Task: estimate the DFT (LDA) result for CuGaSeTe (space group I4mm, #107).
Answer: volume per atom 19.5 A^3/atom

Task: estimate the DFT (PBE) result for B20 cobalt monosilicide (under biaxial strain of +3.6% in the (001) plane).
Answer: volume per atom 11.5 A^3/atom

Q: What does rev-vdW-DF2 give for Pt3Se4Te2 (space group P3m1, #156) (under biaxial strain of -1% in the (0001) plane)?
A: The volume per atom is 21.8 A^3/atom.

Task: estimate the DFT (PBE) result for Al9MnMoZn (space group P-6m2, #187).
Answer: volume per atom 16.1 A^3/atom

In the lab, unstrained YAlO3 (P63/mmc) shows a volume of 12.34 Å³/atom (diffraction).
Q: What does DFT (PBEsol) give for yttrium monoaluminate (space group R32, #155) (under biaxial strain of +1% in the (0001) plane)?
A: The volume per atom is 11.4 A^3/atom.

Task: estimate the MACE-MPA-0 (machine-learned potential) result for GeO6Si2 (space group C2, #5) ([001] axis strained uniaxially by +0.8%).
Answer: volume per atom 13.7 A^3/atom

Task: estimate the DFT (r2SCAN) result for ordered Sr0.5Ca0.5TiO3 (space group Cmmm, #65) (under biaxial strain of -1% in the (001) plane).
Answer: volume per atom 11.5 A^3/atom

In experiments on SiO2 (P6222), the volume is 13.23 Å³/atom (diffraction).
Task: estimate the DFT (r2SCAN) result for silicon dioxide (space group P6222, #180).
Answer: volume per atom 13.6 A^3/atom

Task: estimate the DFT (PBEsol) result for ordered NiHf0.5Ti0.5O3 (space group R3, #146) (under biaxial strain of -1.6% in the (0001) plane).
Answer: volume per atom 10.2 A^3/atom

Q: What does DFT (r2SCAN) give for MoRu2Ti (space group P4/mmm, #123)?
A: The volume per atom is 14.6 A^3/atom.

Q: What does DFT (PBEsol) give for AlInO6Zn3 (space group R3m, #160) (pressurized to 9 GPa)?
A: The volume per atom is 11.2 A^3/atom.

Experimentally, unstrained ScAlO3 (Pnma) has a volume of 9.30 Å³/atom (293 K, diffraction).
Q: What does rigid-ion Morse (force field) give for scandium orthoaluminate (space group R3m, #160) ([11-20] axis strained uniaxially by +2%)?
A: The volume per atom is 10.4 A^3/atom.

Task: estimate the DFT (PBE) result for Zr3RuFe (space group P63/m).
Answer: volume per atom 19.6 A^3/atom

In experiments on SnO2 (P42/mnm), the volume is 11.97 Å³/atom (diffraction).
Q: What does PBEsol+D3(BJ) give for SnO2 (space group P6222)?
A: The volume per atom is 22.1 A^3/atom.

Task: estimate the DFT (PBEsol) result for Ta3NbO10 (space group Pmm2) (+1% biaxial strain in the (100) plane).
Answer: volume per atom 12.6 A^3/atom

Q: What does LAK give for tin monocarbide (space group P63mc, #186)?
A: The volume per atom is 16.6 A^3/atom.

Task: estimate the MACE-MPA-0 (machine-learned potential) result for CoLi2Mn3O8 (space group R-3m, #166) ([11-20] axis strained uniaxially by +1%).
Answer: volume per atom 10.2 A^3/atom

Task: estimate the SevenNet-l3i5 (machine-learned potential) result for As2Ga2ScTa (space group F222, #22) (under biaxial strain of +0.5% in the (100) plane).
Answer: volume per atom 18.0 A^3/atom

In experiments on YZn (Pm-3m), the volume is 22.56 Å³/atom (diffraction).
Q: What does DFT (PBE) give for B2 YZn (space group Pm-3m, #221)?
A: The volume per atom is 22.9 A^3/atom.

Task: estimate the DFT (PBE) result for HfO6Ti2 (space group C222, #21) (pressurized to 1 GPa).
Answer: volume per atom 21.3 A^3/atom

Experimentally, CuCl (P63mc) has a volume of 21.25 Å³/atom (diffraction).
Task: estimate the DFT (LDA) result for cuprous chloride (space group P4/nmm, #129).
Answer: volume per atom 17.0 A^3/atom

Q: What does optB86b-vdW give for Co6NbTi (space group P-6m2, #187) (remark: doubtful)?
A: The volume per atom is 11.5 A^3/atom.

Task: estimate the DFT (PBE) result for Fe5GaLa (space group Pnma, #62).
Answer: volume per atom 15.0 A^3/atom

Experimentally, Th (Im-3m) has a volume of 34.71 Å³/atom (diffraction).
Task: estimate the SevenNet-l3i5 (machine-learned potential) result for β-thorium.
Answer: volume per atom 32.3 A^3/atom